Simulation summary

A sulfur substitutional on chlorine (SCl) in monoclinic BaPCl (Cc, monoclinic) (-3% biaxial strain in the (001) plane (indexed on the ordered cell), 25% S doping) was studied in DFT-PBEsol (remark: doubtful), where its M_tot per cell equals 0.308 μ_B and its largest on-site spin moment equals 0.077 μ_B. The (010) face of monoclinic HfTiS4 (Pc, monoclinic) (d_slab = 6.2 Å) was studied in DFT-PBE, where its mean nearest-neighbour (NN) spacing equals 2.357 Å, its slab thickness between the outermost nuclei equals 5.514 Å and its shortest nearest-neighbor distance equals 2.246 Å. Within DFT-PBE, rhombohedral Si3C2 (R-3m, rhombohedral) is found to have a lattice constant a of 3.166 Å and a lattice parameter c of 41.17 Å. Within DFT-PBEsol, the (010) surface of As2STe2 (Cm) (3.9 Å film) is found to have a theoretical E_g of 1.23 eV. monoclinic GaBAl6N8 (Pm, monoclinic) was studied in optB88-vdW (remark: doubtful: it includes the strain energy of another functional's geometry), where its E_f equals -1.40 eV atom⁻¹. Within PBEsol+D3(BJ), a chlorine substitutional on sulfur (ClS) (site 3 of 3) in trigonal Mg4S3Te (P3m1, trigonal) (dopant: Cl, 16.7%) (remark: doubtful) is found to have a M_tot per cell of 0.225 μ_B and a largest on-site spin moment of 0.028 μ_B. Within DFT-PBE, the (10-10) face of hexagonal CdTe (d_slab = 4.0 Å) is found to have an E_vac − E_CBM of 3.66 eV. In the lab, CdTe (F-43m) shows an electron affinity of 4.28 eV. The (010) face of orthorhombic SnO2 (Pbca, orthorhombic) (d_slab = 9.7 Å) was studied in DFT (r2SCAN), where its theoretical E_g equals 2.21 eV. Measurements on SnO2 (phase not stated) find a band gap of 3.5 eV (approximate value, undoped n-type).